At the rigid-ion Morse (force field) level, cubic SrSnO3 (space group Pm-3m) (at 5 GPa) shows a cell volume per atom of 13 Å^3/atom. In experiments on SrSnO3 (Pnma) at ambient pressure, the volume is 13.13 Å³/atom (diffraction).

According to DFT-LDA, ZrSiO4 (space group F-43m) (-0.5% biaxial strain in the (110) plane) has a cell volume per atom of 23 Å^3/atom. In experiments on unstrained ZrSiO4 (I41/amd), the volume is 10.91 Å³/atom (diffraction).

At the MACE-MPA-0 (machine-learned potential) level, CdS (space group P63mc) (+0.75% uniaxial strain along [0001]) shows a cell volume per atom of 26 Å^3/atom. When unstrained CdS (F-43m) is measured, the volume is 24.81 Å³/atom (diffraction).

According to DFT (PBEsol), hexagonal WO₃ (space group P6/mmm, No. 191) has a cell volume per atom of 15 Å^3/atom. In the lab, it shows a volume of 14.99 Å³/atom (diffraction).

According to SCAN, monoclinic SnK₂Cl₆ has a cell volume per atom of 28 Å^3/atom. Experiment gives SnK2Cl6 (P4/mnc) a volume of 27.61 Å³/atom (diffraction).

According to DFT-LDA, WMo3Se8 (space group P-6m2) (+1% biaxial strain in the (0001) plane) has a cell volume per atom of 20 Å^3/atom.

At the DFT (PBE) level, NiCo₄Si₁₀ (space group R3̄m, No. 166) ((101̄0) in-plane biaxial strain of -4.5%) shows a cell volume per atom of 12 Å^3/atom.

At the PET-OMat-S+D3(BJ) (machine-learned potential) level, VLi₇As₄ (space group C2/c, No. 15) shows a cell volume per atom of 17 Å^3/atom.

According to DFT-LDA, GeC (space group P-6m2) has a cell volume per atom of 15 Å^3/atom.

According to DFT (PBEsol), SnCO₄ (space group P321, No. 150) has a cell volume per atom of 15 Å^3/atom.

At the r2SCAN meta-GGA level, cubic SnTe shows a cell volume per atom of 32 Å^3/atom. Experiment gives it a volume of 31.55 Å³/atom (diffraction).

At the r2SCAN meta-GGA level, TiSi₂O₆ (space group C2, No. 5) shows a cell volume per atom of 14 Å^3/atom.

According to DFT (PBEsol), wolframite-type TaScO₄ ((100) in-plane biaxial strain of +0.8%) has a cell volume per atom of 12 Å^3/atom.

At the CHGNet 0.3.0 (machine-learned potential) level, PtRuCuAl (space group Pmmm) (at 9 GPa) shows a cell volume per atom of 13 Å^3/atom.

At the PET-OMat-S (machine-learned potential) level, WSnO₅ (space group Pmn2₁, No. 31) (remark: doubtful) shows a cell volume per atom of 15 Å^3/atom.

At the MACE-MPA-0 (machine-learned potential) level, In₂Sc₅N₇ (space group I4/mmm, No. 139) ((110) in-plane biaxial strain of -2%) shows a cell volume per atom of 12 Å^3/atom.